Simulation summary

Formula & Symmetry & Theory & Result & observed \\
\hline
K2AgCuCl6 & P21/c & r2SCAN+rVV10 & largest site-resolved magnetic moment 0.28 μB; volume magnetization μ$_{0M}$ 0.00 T; absolute value of the spin polarization at E$_F$ 0.0 %; energy change from FM to the most stable non-FM ordering -9 meV per magnetic atom & - \\
LiCoCuSi & F-43m & r2SCAN & largest site-resolved magnetic moment 1.41 μB; volume magnetization μ$_{0M}$ 0.00 T; absolute value of the spin polarization at E$_F$ 0.0 %; energy change from FM to the most stable non-FM ordering -5.1 meV per magnetic atom & - \\
KFeO$_2$ & Pna2$_1$ & r2SCAN+U & largest site-resolved magnetic moment 3.68 μB; volume magnetization μ$_{0M}$ 0.00 T; energy change from FM to the most stable non-FM ordering -315.3 meV per magnetic atom & KFeO2 (Pbca): ordered moment 3.91 μB (for Fe) \\
Gd$_3$B$_2$N$_4$ & Immm & r2SCAN & largest site-resolved magnetic moment 6.96 μB; volume magnetization μ$_{0M}$ 0.00 T; absolute value of the spin polarization at E$_F$ 0.0 %; energy change from FM to the most stable non-FM ordering -9 meV per magnetic atom & - \\
ZnFeO$_3$ & R3 & r2SCAN+U & largest site-resolved magnetic moment 3.90 μB; volume magnetization μ$_{0M}$ 0.93 T; energy change from FM to the most stable non-FM ordering 2 meV per magnetic atom & - \\
BaTiFeAs$_2$ & I$\bar{4}$m2 & r2SCAN & largest site-resolved magnetic moment 2.86 μB; volume magnetization μ$_{0M}$ 0.21 T; absolute value of the spin polarization at E$_F$ 100 %; energy change from FM to the most stable non-FM ordering 57 meV per magnetic atom & - \\
Fe2O3 & Pnma & r2SCAN+U+rVV10 & largest site-resolved magnetic moment 3.90 μB; volume magnetization μ$_{0M}$ 0.00 T; energy change from FM to the most stable non-FM ordering -260 meV per magnetic atom & Fe2O3 (α, corundum, R-3c): ordered moment 5 μB (for Fe); Fe2O3 (γ (spinel), Fd-3m): saturation magnetisation 0.52 T \\
Mn$_3$Se$_2$S & Cmcm & r2SCAN & largest site-resolved magnetic moment 4.30 μB; volume magnetization μ$_{0M}$ 0.00 T; energy change from FM to the most stable non-FM ordering -191 meV per magnetic atom & - \\
PbCuO2 & Imma & r2SCAN+rVV10 & largest site-resolved magnetic moment 0.54 μB; volume magnetization μ$_{0M}$ 0.00 T; energy change from FM to the most stable non-FM ordering -81 meV per magnetic atom & - \\
cubic MnZrF$_6$ & - & PBE & largest site-resolved magnetic moment 4.22 μB; volume magnetization μ$_{0M}$ 0.00 T; energy change from FM to the most stable non-FM ordering -3 meV per magnetic atom & - \\
LiNi$_3$O$_3$F & P4/mmm & r2SCAN+U & largest site-resolved magnetic moment 1.67 μB; volume magnetization μ$_{0M}$ 0.00 T; energy change from FM to the most stable non-FM ordering -105.2 meV per magnetic atom & - \\
Fe(O$_2$)F$_6$ & P$\bar{1}$ & r2SCAN+rVV10 & largest site-resolved magnetic moment 2.28 μB; volume magnetization μ$_{0M}$ 0.11 T; energy change from FM to the most stable non-FM ordering -8 meV per magnetic atom & - \\
TiCrSi & P4/nmm & r2SCAN & largest site-resolved magnetic moment 2.51 μB; volume magnetization μ$_{0M}$ 0.00 T; absolute value of the spin polarization at E$_F$ 0.0 %; energy change from FM to the most stable non-FM ordering -179 meV per magnetic atom & - \\
Gd$_2$CuSb$_2$ & P6$_3$/mmc & r2SCAN & largest site-resolved magnetic moment 7.13 μB; volume magnetization μ$_{0M}$ 0.00 T; absolute value of the spin polarization at E$_F$ 0.0 %; energy change from FM to the most stable non-FM ordering -7 meV per magnetic atom & - \\
CsW2Mo2Cl13 & C2 & r2SCAN+U+rVV10 & largest site-resolved magnetic moment 2.02 μB; volume magnetization μ$_{0M}$ 0.00 T; energy change from FM to the most stable non-FM ordering -127.1 meV per magnetic atom & - \\
CsAg$_2$F$_5$ & C2/c & r2SCAN & largest site-resolved magnetic moment 0.42 μB; volume magnetization μ$_{0M}$ 0.00 T; energy change from FM to the most stable non-FM ordering -50 meV per magnetic atom & - \\